Simulation summary

t-ZrO₂, (1 0 0) face, 5.4 Å thick film
functional: r2SCAN+rVV10
valence band maximum below the vacuum level: 5.20 eV

normal spinel In₂MgS₄
functional: r²SCAN
volume per atom: 22.5 A^3/atom
experiment: volume 21.80 Å³/atom (diffraction)

PbSnS₂ (P4/mmm), (1 1 0) face, 5.8 Å thick film
functional: GGA-PBEsol
valence band maximum below the vacuum level: 4.30 eV

SnGeS3Se (C2/m), neutral Cu interstitial, 24-atom cell, from the pure elements
functional: DFT-LDA
formation enthalpy: -0.57 eV